Computed values

Rb2LiGaF6 [Fm-3m]; HSE06; theoretical least direct gap: 8.85 eV; theoretical band gap with spin-orbit coupling: 8.84 eV
ZrGeTe<sub>3</sub> [Pnma, #62]; HSE06; theoretical least direct gap: 0.43 eV; theoretical band gap with spin-orbit coupling: 0.28 eV
stannite Cu<sub>2</sub>MgSnSe<sub>4</sub>; HSE06; theoretical least direct gap: 1.04 eV; theoretical band gap with spin-orbit coupling: 0.97 eV; density: 5.01 g/cm³; energy above competing phases: -4 meV/atom; vs observed: density 5.197 g/cm³ (tetragonal, polycrystal, calculated from X-ray cell)
Ba<sub>3</sub>Ta<sub>6</sub>Si<sub>4</sub>O<sub>26</sub> [P-62m, #189]; HSE06; theoretical least direct gap: 4.64 eV; theoretical band gap with spin-orbit coupling: 4.62 eV; density: 6.15 g/cm³; energy above competing phases: -24 meV/atom
LiCa<sub>3</sub>OsO<sub>6</sub> [R-3c, #167]; HSE06; theoretical least direct gap: 2.71 eV
Zr<sub>3</sub>SiO<sub>8</sub> [I-42m, #121]; HSE06; theoretical least direct gap: 5.86 eV; theoretical band gap with spin-orbit coupling: 5.65 eV
CsCuPtSe<sub>5</sub> [P2<sub>1</sub>/m, #11]; HSE06; theoretical least direct gap: 2.06 eV
pyrochlore Er<sub>2</sub>Ge<sub>2</sub>O<sub>7</sub>; HSE06 (remark: 4f levels left out); theoretical least direct gap: 5.51 eV
La<sub>3</sub>YO<sub>6</sub> [R-3, #148]; HSE06; theoretical least direct gap: 5.39 eV; theoretical band gap with spin-orbit coupling: 5.37 eV
ordered AgIn<sub>0.5</sub>Ga<sub>0.5</sub>O<sub>2</sub> [P-3m1, #164]; HSE06; theoretical least direct gap: 2.74 eV; theoretical band gap with spin-orbit coupling: 1.73 eV
HP3-SiS<sub>2</sub>; HSE06; theoretical least direct gap: 4.42 eV; density: 2.26 g/cm³; energy above competing phases: 55 meV/atom; vs observed: SiS2 (Ibam): density 2020 kg/m³ (298 K)
Na2CdSnS4 [Pmn21]; HSE06; theoretical least direct gap: 2.77 eV; theoretical band gap with spin-orbit coupling: 2.76 eV
SrSn<sub>3</sub>Se<sub>4</sub> [Pm, #6]; HSE06; theoretical least direct gap: 0.96 eV; theoretical band gap with spin-orbit coupling: 0.84 eV
InSiS<sub>3</sub> [R-3, #148]; HSE06; theoretical least direct gap: 2.86 eV; theoretical band gap with spin-orbit coupling: 2.26 eV
Zn<sub>2</sub>SiSe<sub>4</sub> [I-4, #82]; HSE06; theoretical least direct gap: 2.77 eV; theoretical band gap with spin-orbit coupling: 2.64 eV
MgV2O6 [Pnma]; HSE06; theoretical least direct gap: 3.53 eV
La<sub>3</sub>ScO<sub>6</sub> [Ia-3, #206]; HSE06; theoretical least direct gap: 4.21 eV; theoretical band gap with spin-orbit coupling: 3.96 eV; density: 5.60 g/cm³; energy above competing phases: 108 meV/atom
La<sub>2</sub>SeF<sub>4</sub> [R-3m, #166]; HSE06; theoretical least direct gap: 4.26 eV
wurtzite-stannite Cu<sub>2</sub>MgSiS<sub>4</sub>; r²SCAN; theoretical least direct gap: 2.22 eV; vs observed: band gap 3.2 eV (powder, UV/Vis/NIR diffuse reflectance)
In2Ti2O7 [Fd-3m]; HSE06; theoretical least direct gap: 2.25 eV; theoretical band gap with spin-orbit coupling: 2.03 eV
La<sub>2</sub>SiO<sub>4</sub>(CN<sub>2</sub>) [P2<sub>1</sub>/c, #14]; HSE06; theoretical least direct gap: 5.63 eV
ZrNbO<sub>4</sub>F [P222<sub>1</sub>, #17]; HSE06; theoretical least direct gap: 4.74 eV
B8 BeSe; HSEsol; theoretical least direct gap: 3.26 eV; density: 5.09 g/cm³; energy above competing phases: 508 meV/atom; vs observed: BeSe (sphalerite, F-43m): density 4.315 g/cm³; BeSe (zincblende, F-43m): smallest direct gap 5.5 eV (direct gap at zone centre)
MgCd<sub>2</sub>Se<sub>3</sub> [Imm2, #44]; HSE06; theoretical least direct gap: 2.12 eV; theoretical band gap with spin-orbit coupling: 2.00 eV
HgInAlTe<sub>4</sub> [I-4, #82]; HSE06; theoretical least direct gap: 1.78 eV; theoretical band gap with spin-orbit coupling: 1.48 eV
Ba<sub>2</sub>W<sub>2</sub>N<sub>5</sub> [C2/m, #12]; HSE06+D3; theoretical least direct gap: 0.87 eV; theoretical band gap with spin-orbit coupling: 0.67 eV; density: 8.12 g/cm³; energy above competing phases: 1 meV/atom
Tl3GeTe3 [P-1]; HSE06; theoretical least direct gap: 1.24 eV
BaGd<sub>2</sub>Si<sub>3</sub>O<sub>10</sub> [P2<sub>1</sub>/m, #11]; HSE06; theoretical least direct gap: 6.56 eV
Bi<sub>6</sub>Cr<sub>2</sub>O<sub>15</sub> [Ccc2, #37]; HSE06; theoretical least direct gap: 3.38 eV
tuite (Ca<sub>3</sub>(PO<sub>4</sub>)<sub>2</sub>); HSE06; theoretical least direct gap: 7.48 eV
Ga2AlN3 [Imm2]; HSE06; theoretical least direct gap: 3.75 eV; theoretical band gap with spin-orbit coupling: 3.74 eV; vs observed: Ga2AlN3 (alloy, P63mc): band gap 4.09 eV (film, photoluminescence peak)
NaGeSbTe<sub>3</sub> [P3m1, #156]; HSE06; theoretical least direct gap: 1.35 eV; theoretical band gap with spin-orbit coupling: 0.79 eV